First-principles data

Task: estimate the HSE06 result for Rh3PtGa2 in P-3m1.
Answer: density of states N(E) averaged over approximately E_F ± 0.2 eV 0.373 states/eV per atom

Task: estimate the HSE06 result for AlLa in Pm-3m (same cell size and shape as MgLa).
Answer: theoretical energy band gap 0.00 eV
In the lab, unstrained AlLa (Cmcm) shows a band gap of 0 eV (a metal, no gap).

Q: What does r2SCAN+D3(BJ) give for tetragonal SrCuO2 (uniaxial strain ∥ [100]: +1.5%)?
A: The density of states N(E) averaged over approximately E_F ± 0.2 eV is 0.175 states/eV per atom and the ⟨v_F⟩ is 6.874 10⁵ m/s.

Task: estimate the PBEsol result for In5N2PAs2 in Cm.
Answer: formation energy per atom 0.01 eV per atom

Q: What does PBEsol give for CrTiSi3C5 in P3m1 (+1% isotropic strain within the (0001) plane)?
A: The lowest zone-center optical phonon frequency (negative if imaginary) is 86.53 cm^-1.

Task: estimate the LDA result for CaGeBr4 in C2/m.
Answer: theoretical direct gap E_g,dir 2.640 eV

Task: estimate the r2SCAN+D3(BJ) result for Sc2OS2 in Cmc21 (remark: without LO-TO splitting).
Answer: maximum zone-center phonon frequency (no LO-TO splitting) 495 cm^-1

Q: What does r²SCAN give for In5AlAs6 in P3m1 (uniaxial strain ∥ [1-100]: -1.5%)?
A: The V/N is 27.3 Å^3/atom.

Task: estimate the PBEsol result for WTiSn2S8 in C2/m.
Answer: formation energy per atom -0.65 eV per atom

Q: What does r²SCAN give for BaCa2Br6 in P-31m?
A: The average ε_∞ is 2.887, the isotropically averaged refractive index n(λ → ∞) is 1.699 and the double refraction (n_e − n_o) is -0.018.

Q: What does N12 give for CoSnSb in F-43m?
A: The formation energy per atom is -0.21 eV per atom.

Task: estimate the r2SCAN+D3(BJ)-ATM+SOC result for Hf3S5Se in R3.
Answer: V/N 23.1 Å^3/atom

Task: estimate the SevenNet-0 (machine-learned potential) result for Mg3N2 in P63/mmc (-1.5% biaxial strain in the (0001) plane).
Answer: V/N 12.6 Å^3/atom

Task: estimate the LDA result for Cu2InGaS4 in I-4 (uniaxial strain ∥ [110]: -1.5%).
Answer: V/N 18.9 Å^3/atom

Task: estimate the HSE06 result for Mn3PdC in Pm-3m (remark: not the ground state).
Answer: theoretical energy band gap 0.00 eV

Task: estimate the HSE06 result for zincblende CdTe in F-43m (uniaxial strain ∥ [110]: -1.6%).
Answer: theoretical energy band gap 1.45 eV
In the lab, unstrained CdTe (F-43m) shows a band gap of 1.5 eV (bulk).

Q: What does r2SCAN+D3(BJ) give for K2NaLiSSe in Pmm2 (-0.5% isotropic strain within the (100) plane)?
A: The V/N is 24.4 Å^3/atom.

Q: What does r²SCAN give for SrTaNO2 in P4mm?
A: The CBM effective mass is 0.51 m₀.

Task: estimate the r2SCAN+rVV10 result for Ba2HfS4 in I4/mmm.
Answer: theoretical energy band gap 1.16 eV

Q: What does AM05 give for MgPb2S3 in Immm?
A: The V/N is 23.7 Å^3/atom.

Q: What does r²SCAN give for Na3TlI4 in Cmmm?
A: The static relative permittivity is 9.6.

Task: estimate the r²SCAN result for AlGa3N2As2 in P3m1 (at p = 4 GPa).
Answer: V/N 15.8 Å^3/atom

Task: estimate the SevenNet-l3i5+D3(BJ) (machine-learned potential) result for ordered Si0.5Ge0.5S2 in P2_1.
Answer: formation energy per atom -0.58 eV per atom

Q: What does PET-MAD-S 1.6 (machine-learned potential) give for MgTiF6 in Fm-3m?
A: The formation energy per atom is -3.79 eV per atom.